Computed values

[HSE06@PBE] zinc-blende indium monophosphide (#216): calculated smallest direct gap = 1.332 eV; vs experiment: band gap 1.42 eV
[PBE0@PBE] monoclinic Al2PAs(010) (#8), thickness t = 17.9 Å: ionization energy = 6.30 eV
[vdW-DF-C09] 1T-VTe2 (P-3m1), sheet, 2 layers: density of states within about 0.2 eV of the Fermi level = 0.778 states/eV per atom, spin polarisation near the Fermi level = 44.49 %, largest spin moment on one atom = 1.128 μB
[HSEsol] trigonal Cd2SeTe(11-20) (#156), thickness t = 4.5 Å: calculated band gap = 2.94 eV
[PBE] orthorhombic Ni2SiGe(010) (#26), thickness t = 16.9 Å: work function = 4.07 eV
[LDA] FeB-type YPt: density of states within about 0.2 eV of the Fermi level = 0.576 states/eV per atom
[PBE] monoclinic SrLaSi4 (#13) (remark: doubtful: it includes the strain energy of another functional's geometry): formation energy = -0.50 eV/atom
[PBEsol] orthorhombic RbAuO2(100) (#63), thickness t = 4.7 Å: mean distance to the nearest neighbour = 2.167 Å, distance between the film's outermost nuclei = 2.780 Å, shortest distance between two atoms = 2.000 Å
[PBEsol+D3(BJ)] monoclinic BiSbS3 (#8), freestanding sheet, 2-layer: ionization energy = 5.95 eV
[rev-vdW-DF2] LiHg3 (P63/mmc), (0001) surface, 7.1 Å film: calculated band gap = 0.00 eV; vs experiment: bulk LiHg3 (DO_19, P63/mmc): band gap 0 eV (a metal, no gap)
[LDA] c-boron monoarsenide, neutral As interstitial, 32-atom simulation cell: calculated widest gap near the Fermi level = 0.224 eV, calculated gap between filled and empty levels = 0.000 eV; vs experiment: undoped BAs (cubic (zinc blende), F-43m): band gap 1.82 eV (single crystal, 300 K, UV-visible absorption)
[HSE06@PBE] orthorhombic SnSi5 (#44): calculated band gap = 0.87 eV
[PBE] monoclinic Ga2AlAs2Sb (#8), Bi substituting for Sb, 1/6 substitution: substitution energy = 0.52 eV
[WC] 3R-tantalum disulphide, freestanding sheet, 1-layer: density of states within about 0.2 eV of the Fermi level = 0.747 states/eV per atom
[LDA] monoclinic Ru2CoNiAl2 (#10) (remark: doubtful): volume = 11.9 Å³/atom
[LDA] In8SeS5 (P2/m): density = 5.660 g/cm³, mean distance to the nearest neighbour = 2.590 Å, lattice constant a = 11.96 Å, lattice constant b = 3.908 Å, lattice constant c = 14.53 Å, β of the conventional cell = 90.11 °